r²SCAN predicts that LuNbSe4 [C2/c] ((001) in-plane biaxial strain of -1%) has a lattice constant a of 7.995 Å, a lattice constant b of 13.88 Å, a lattice constant c of 6.424 Å, a density of 6.748 g/cm³, a mean distance to the nearest neighbour of 2.570 Å and a shortest distance from Se to its first shell of neighbours of 2.438 Å.

PBEsol predicts that TiCrIrZn [F-43m] (spins parallel) has a lattice constant a of 6.041 Å, a density of 10.77 g/cm³ and a mean distance to the nearest neighbour of 2.616 Å.

r²SCAN+D3(BJ) predicts that Mo4Se6TeS [P1] has a lattice constant a of 6.566 Å, a lattice constant b of 6.803 Å, a lattice constant c of 7.387 Å, a density of 6.514 g/cm³ and a mean distance to the nearest neighbour of 2.530 Å.

r²SCAN gives AgPt4Sb3Sr2 [P-4m2] a lattice constant a of 4.659 Å, a lattice constant c of 10.49 Å, a density of 10.42 g/cm³ and a mean distance to the nearest neighbour of 2.804 Å.

r²SCAN gives Al4Co3Ru [P4/mmm] a lattice constant a of 2.870 Å, a lattice constant c of 11.46 Å, a density of 6.786 g/cm³ and a mean distance to the nearest neighbour of 2.473 Å.

r²SCAN predicts that Fe7Ni [Pmmm] has a lattice constant a of 2.850 Å, a lattice constant b of 4.047 Å, a lattice constant c of 8.070 Å, a density of 8.021 g/cm³ and a mean distance to the nearest neighbour of 2.468 Å.

PBEsol gives Co6SbSi [P4/mmm] ([001] axis strained uniaxially by -2.25%) a lattice constant a of 3.588 Å, a lattice constant c of 6.870 Å, a density of 9.451 g/cm³, a mean distance to the nearest neighbour of 2.425 Å, a shortest distance from Si to its first shell of neighbours of 2.388 Å and a longest distance from Si to its first shell of neighbours of 2.537 Å.

r²SCAN predicts that Ta3Sn [Pm-3n] (at 2 GPa) has a lattice constant a of 5.281 Å, a density of 14.92 g/cm³, a mean distance to the nearest neighbour of 2.718 Å, a shortest distance from Ta to its first shell of neighbours of 2.640 Å, a longest distance from Ta to its first shell of neighbours of 3.234 Å and a change in volume of -1.018 %. Experiment gives Ta3Sn (beta-W type, Pm-3n) at ambient pressure a = 5.278 Å (polycrystal, X-ray diffraction).

r²SCAN gives AsCu5Mn [P4/mmm] (pressurized to 10 GPa) a lattice constant a of 3.645 Å, a lattice constant c of 6.714 Å, a density of 8.332 g/cm³, a mean distance to the nearest neighbour of 2.448 Å, a shortest distance from As to its first shell of neighbours of 2.407 Å and a longest distance from As to its first shell of neighbours of 2.407 Å.

r²SCAN+rVV10 predicts that ordered Sn0.625Ge0.375O [P4mm] has a lattice constant a of 3.713 Å, a lattice constant c of 18.39 Å, a density of 6.152 g/cm³, a mean distance to the nearest neighbour of 2.143 Å, a shortest distance from Sn to its first shell of neighbours of 2.197 Å and a longest distance from Sn to its first shell of neighbours of 2.204 Å.

r²SCAN gives PdSc2Si2 [C2/m] ([001] axis strained uniaxially by +1.2%) a lattice constant a of 10.09 Å, a lattice constant b of 4.053 Å, a lattice constant c of 9.654 Å, a density of 4.824 g/cm³, a mean distance to the nearest neighbour of 2.563 Å and a shortest distance from Pd to its first shell of neighbours of 2.411 Å.

r²SCAN gives AgCl6Fr2 [Fm-3m] a lattice constant a of 10.40 Å, a density of 4.529 g/cm³, a mean distance to the nearest neighbour of 2.711 Å, a shortest distance from Cl to its first shell of neighbours of 2.434 Å and a longest distance from Cl to its first shell of neighbours of 2.434 Å.

r²SCAN gives ordered Ta0.5Nb0.5O2 [Pmn21] (pressurized to 5 GPa) a lattice constant a of 2.881 Å, a lattice constant b of 9.853 Å, a lattice constant c of 4.902 Å, a density of 8.062 g/cm³, a mean distance to the nearest neighbour of 1.984 Å and a shortest distance from Ta to its first shell of neighbours of 1.947 Å.

PBEsol gives gamma-MnS [P63mc] (remark: not the ground state) a lattice constant a of 3.936 Å, a lattice constant c of 6.337 Å, a density of 3.398 g/cm³, a mean distance to the nearest neighbour of 2.397 Å, a shortest distance from S to its first shell of neighbours of 2.397 Å and a longest distance from S to its first shell of neighbours of 2.405 Å. In experiments on it, a = 3.986, c = 6.44 Å (red, wurtzite) and the density is 3.26 g/cm³ (γ, red, hexagonal).

r²SCAN gives Au2CuSb [P4/mmm] a lattice constant a of 3.198 Å, a lattice constant c of 7.172 Å, a density of 13.12 g/cm³ and a mean distance to the nearest neighbour of 2.791 Å.

r²SCAN gives ScRh4Ga3 [R-3m] a lattice constant a of 4.322 Å, a lattice constant c of 20.99 Å, a density of 9.769 g/cm³ and a mean distance to the nearest neighbour of 2.580 Å.

PBEsol predicts that H12MgO9Te [R3] has a lattice constant a of 8.931 Å, a lattice constant c of 8.533 Å, a density of 2.603 g/cm³ and a mean distance to the nearest neighbour of 1.171 Å. Experimentally, it has a = 9.029, c = 8.979 Å.

r²SCAN gives Ni7Sn [P-6m2] ((0001) in-plane biaxial strain of -1.2%) a lattice constant a of 5.032 Å, a lattice constant c of 4.187 Å, a density of 9.577 g/cm³, a mean distance to the nearest neighbour of 2.463 Å, a shortest distance from Sn to its first shell of neighbours of 2.516 Å and a longest distance from Sn to its first shell of neighbours of 2.590 Å.

PBEsol gives CdCu2Se3SiTe [Cm] (pressurized to 0.5 GPa) a lattice constant a of 8.206 Å, a lattice constant b of 8.161 Å, a lattice constant c of 6.821 Å, a density of 5.679 g/cm³, a mean distance to the nearest neighbour of 2.400 Å and a mean distance from the Cu site to its 4 nearest neighbours of 2.425 Å.

r²SCAN gives InMg5Ni [P4/mmm] ((001) in-plane biaxial strain of +1.5%) a lattice constant a of 4.540 Å, a lattice constant c of 6.983 Å, a density of 3.405 g/cm³, a mean distance to the nearest neighbour of 2.789 Å, a shortest distance from In to its first shell of neighbours of 3.079 Å and a longest distance from In to its first shell of neighbours of 3.210 Å.

HSE06+D3 predicts that HI [Pnma] has a lattice constant a of 6.028 Å, a lattice constant b of 7.165 Å, a lattice constant c of 5.975 Å, a density of 3.293 g/cm³ and a mean distance to the nearest neighbour of 1.627 Å. In the lab, HI (phase not stated) shows a density of 3.58 g/cm³ (corrected to 0 K).

HSE06 predicts that Ga2N4ScY [I-4m2] has a lattice constant a of 4.656 Å, a lattice constant c of 8.441 Å, a density of 5.977 g/cm³ and a mean distance to the nearest neighbour of 2.050 Å.

PBEsol predicts that CoCuIn2Ni2 [P3m1] ((0001) in-plane biaxial strain of +1.5%) has a lattice constant a of 4.286 Å, a lattice constant c of 5.160 Å, a density of 9.496 g/cm³, a mean distance to the nearest neighbour of 2.529 Å, a shortest distance from Cu to its first shell of neighbours of 2.568 Å and a longest distance from Cu to its first shell of neighbours of 2.961 Å.

r²SCAN predicts that LiO6RuSr2 [I4/m] has a lattice constant a of 5.479 Å, a lattice constant c of 7.929 Å, a density of 5.292 g/cm³ and a mean distance to the nearest neighbour of 2.037 Å.

r²SCAN+rVV10 predicts that Li2MoTe4 [I-42m] (pressurized to 1 GPa) has a lattice constant a of 6.347 Å, a lattice constant c of 10.66 Å, a density of 4.798 g/cm³, a mean distance to the nearest neighbour of 2.589 Å, a shortest distance from Mo to its first shell of neighbours of 2.536 Å and a longest distance from Mo to its first shell of neighbours of 2.536 Å.

HSE06 predicts that Ni3ZnO7 [R-3] (+2% biaxial strain in the (0001) plane) has a lattice constant a of 7.492 Å, a lattice constant c of 14.04 Å, a density of 5.162 g/cm³, a mean distance to the nearest neighbour of 1.856 Å, a shortest distance from Zn to its first shell of neighbours of 1.960 Å and a longest distance from Zn to its first shell of neighbours of 2.002 Å.

rev-vdW-DF2 gives BrI [Cmcm] (initial space group Cmcm) (remark: doubtful) a lattice constant a of 7.042 Å and a lattice constant b of 4.772 Å.

PBEsol predicts that L12 Pd3V (ferromagnetic alignment) has a lattice constant a of 3.837 Å, a density of 10.88 g/cm³ and a mean distance to the nearest neighbour of 2.713 Å.

PBEsol predicts that α-cristobalite germania ([110] axis strained uniaxially by -0.8%) has a lattice constant a of 4.968 Å, a lattice constant c of 7.199 Å, a density of 3.912 g/cm³, a mean distance to the nearest neighbour of 1.754 Å, a shortest distance from O to its first shell of neighbours of 1.754 Å and a longest distance from O to its first shell of neighbours of 1.758 Å. Measurements on unstrained GeO2 (tetragonal, P42/mnm) find a density of 6.239 g/cm³ (298 K). Measurements on unstrained GeO2 (α-cristobalite type, P41212) find a = 4.99, c = 7.06 Å.

HSE06+D3 gives phosphorus trifluoride [Ama2] ((100) in-plane biaxial strain of -0.75%) a lattice constant a of 8.042 Å, a lattice constant b of 8.074 Å, a lattice constant c of 4.439 Å, a density of 2.027 g/cm³, a mean distance to the nearest neighbour of 1.576 Å and a shortest distance from P to its first shell of neighbours of 1.575 Å.

PBEsol gives MgSSeZn [Pm] ((001) in-plane biaxial strain of +1.6%) a lattice constant a of 5.756 Å, a lattice constant b of 4.044 Å, a lattice constant c of 7.874 Å, a density of 3.637 g/cm³, a mean distance to the nearest neighbour of 2.406 Å and a shortest distance from Mg to its first shell of neighbours of 2.442 Å.

r²SCAN+D3(BJ) gives C12H14Cl4N4O2Pt [P-1] (pressurized to 4.5 GPa) a lattice constant a of 6.632 Å, a lattice constant b of 6.865 Å, a lattice constant c of 7.854 Å, a density of 2.825 g/cm³, a mean distance to the nearest neighbour of 1.256 Å and a shortest distance from N to its first shell of neighbours of 1.010 Å. In experiments on C12H14Cl4N4O2Pt (P-1), a = 6.889, b = 7.707, c = 8.203 Å (single crystal, 173 K, single-crystal X-ray diffraction, on the paper's own axes).